Calculated properties

* TiAl3-type VPt3: r2SCAN meta-GGA net magnetic moment μ 0.25 μ_B/atom [expt.: saturation moment per atom 0.025 μB (4.2 K, high-field magnetization to 150 kOe)]
* VGaO3 (P63/mmc), (10-10) surface, 10.9 Å film: HSE06 hybrid DFT net magnetic moment μ 0.40 μ_B/atom
* CoIn2(100) (Fddd, orthorhombic), 3.9 Å thick layer: r2SCAN meta-GGA net magnetic moment μ 0.51 μ_B/atom
* FeCuAl (P4/nmm), (100) surface, 5.8 Å film: r2SCAN meta-GGA net magnetic moment μ 0.92 μ_B/atom
* Mn2Fe5Al(100) (I4/mmm, tetragonal), 3.9 Å thick layer: HSE06 hybrid DFT net magnetic moment μ 2.71 μ_B/atom
* PuOBr(100) (P4/nmm, tetragonal), 8.1 Å thick layer: DFT (PBEsol) net magnetic moment μ 1.67 μ_B/atom
* Co2Ni3Al2 (C2/m), (100) surface, 11.2 Å film: HISS (remark: doubtful: the cells may be in different spin or electronic states, so their differences needn't come from the stated change) net magnetic moment μ 0.66 μ_B/atom
* BaMn3As3(0001) (P63/m, hexagonal), 10.2 Å thick layer: EV93 (remark: doubtful) net magnetic moment μ 0.11 μ_B/atom
* MnCoO4 (C2/m, monoclinic), nanosheet, number of layers: 3: r²SCAN+D3(BJ) net magnetic moment μ 0.67 μ_B/atom
* Sr2CaRuO6 (Fm-3m, cubic): HSE06 hybrid DFT (remark: not the ground state) net magnetic moment μ 0.20 μ_B/atom
* Ti2CoGa3 (P63/mmc), (10-10) surface, 8.7 Å film: DFT (PBEsol) net magnetic moment μ 0.17 μ_B/atom
* Y3IrO7 (Cmcm, orthorhombic): AM05 net magnetic moment μ 0.16 μ_B/atom
* UPd2Ge2 (I4/mmm), (100) surface, 8.2 Å film: r2SCAN meta-GGA (remark: not the ground state) net magnetic moment μ 0.62 μ_B/atom
* Co3PdNi6 (P21/m), (010) surface, 7.0 Å film: DFT (PBEsol) net magnetic moment μ 0.99 μ_B/atom
* KNa2CrO4(100) (I-42m, tetragonal), 5.7 Å thick layer: r²SCAN+rVV10 net magnetic moment μ 0.12 μ_B/atom
* Fe2Pt, slab model of the (001) surface, ca. 11 Å thick, outermost iron exchanged for cobalt: DFT (PBEsol) net magnetic moment μ 1.82 μ_B/atom